InTe2O5F (C2221): calculated and measured properties

Volume: calculated: DFT-r2SCAN 14.77 Å³/atom | measured: 14.30 Å³/atom (293 K, diffraction)